When rhombohedral magnesium germanium nitride (MgGeN2) in No. 160 is calculated with r2SCAN, the effective mass of electrons is 0.16 m₀.
When trigonal Sn2PbSi in No. 156 is calculated with PBE, the volume per atom is 33.7 Å³/atom.
When ScBN2 in P-6m2 (on the lattice of AlBN2) is calculated with rev-vdW-DF2, the avg. NN distance rNN is 1.659 Å and the mean distance d_avg of the 3 nearest atoms from the Sc site is 1.659 Å.
We ran SevenNet-l3i5 (machine-learned potential) on rhombohedral cadmium germanium nitride (CdGeN2) in No. 160 (P = 12 GPa) and found that its volume per atom is 12.9 Å³/atom.
When orthorhombic Ti2NbN3 in No. 71 is calculated with LDA, the D(E) averaged from about 0.2 eV below to about 0.2 eV above EF is 0.408 states/eV per atom.
We ran PBE on tetragonal neodymium cuprate (Nd2CuO4) in No. 139 and found that its ρ is 7.569 g/cc, its avg. NN distance rNN is 2.080 Å, its lattice parameter a is 3.768 Å, its unit cell dimension c is 12.86 Å and its mean distance d_avg of the 4 nearest atoms from the Cu site is 1.884 Å. In the lab, Nd2CuO4 (I4/mmm) shows a density of 7.3 g/cm³ (tetragonal) and a = 3.942, c = 12.165 Å (tetragonal, ceramic, 298 K, powder X-ray diffraction).
We ran HSE06 on Fe3SO6 in R3 and found that its calculated band-gap energy is 0.00 eV.
We ran HSE06@PBE on orthorhombic CdSn2ZnO4 in No. 44 and found that its calculated minimum direct energy gap is 1.500 eV.
We ran LAK on VO in I4/mmm (+5.4% shear strain between [110] and [001]) and found that its maximum local spin moment is 2.540 Bohr magnetons, its strain energy is 3.558 meV per atom and its shear stress σs is 2.195 GPa.
We ran PBE on orthorhombic NiAu3Pb2 in No. 53 and found that its calculated k-mesh bandgap (can be wider than the actual bandgap, values under 0.1 eV given as 0) is 0.00 eV.
We ran PBEsol on ZnSbS in Pnma and found that its formation enthalpy is -0.25 eV atom⁻¹.
We ran LDA on orthorhombic Sn3Ge3Si4 in No. 44 (uniaxial [010] strain of -0.75%) and found that its calculated band-gap energy is 0.00 eV.
We ran PBEsol on tetragonal Ca2Cd6SiGe in No. 99 (uniaxial [001] strain of -0.8%) and found that its volume per atom is 22.9 Å³/atom.
When tetragonal KCs3BrICl2 in No. 123 is calculated with PBEsol, the volume per atom is 44.7 Å³/atom.
When rhombohedral ScIn3O6 in No. 148 is calculated with SevenNet-l3i5+D3(BJ) (machine-learned potential), the bulk elastic modulus is 161 GPa.
We ran PBE on hexagonal MnZn3 in No. 194 and found that its volume per atom is 14.0 Å³/atom. Experimentally, MnZn3 (Pm-3m) has a volume of 14.38 Å³/atom (diffraction).
We ran PET-OMAD-S (machine-learned potential) on hexagonal LiMgSn in No. 194 and found that its C44 is 15.35 GPa, its Poisson's ratio (Voigt–Reuss–Hill average) is 0.302, its aggregate compressional wave velocity VP is 3.878 km s⁻¹, its S-wave velocity of the polycrystalline material is 2.064 km s⁻¹ and its elastic Debye temperature θD is 246.6 K.
When monoclinic GaAl3As4 in No. 9 is calculated with LDA, the orientationally averaged effective hole mass (harmonic average) is 0.183 m₀.
When cubic SnGe7 in No. 215 is calculated with PBE, the volume per atom is 25.6 Å³/atom.
When hexagonal zinc silicon nitride (ZnSiN2) in No. 187 is calculated with PBE+D3(BJ) (remark: doubtful), the formation enthalpy is 0.39 eV atom⁻¹.
We ran PBE+D3(BJ) on trigonal zirconium disulfide (ZrS2) in No. 164 (P = 3 GPa) and found that its lattice parameter a is 3.581 Å, its unit cell dimension c is 5.490 Å, its ρ is 4.232 g/cc, its avg. NN distance rNN is 2.536 Å and its mean distance d_avg of the 3 nearest atoms from the S site is 2.536 Å. As measured, ZrS2 (C6 (CdI2 type), P-3m1) at ambient pressure has a density of 3.87 g/cm³ (298 K). As measured, ZrS2 (CdI2 type, P-3m1) at ambient pressure has a = 3.68, c = 5.85 Å.
We ran PBEsol on rutile SnO2 in P42/mnm (+1.2% biaxial strain in the (001) plane) (remark: without LO-TO splitting) and found that its ω_max(Γ) is 713 1/cm. When unstrained SnO2 (rutile (cassiterite), P42/mnm) is measured, the highest zone-centre phonon is 773 cm⁻¹ (Raman).
We ran TPSS on InCu3O2 in Pmma (remark: doubtful: it includes the strain energy of another functional's geometry) and found that its formation enthalpy is -0.32 eV atom⁻¹.
When a 2D sheet of WMoTe4 is calculated with HSE06, the electron affinity χ is 3.62 eV.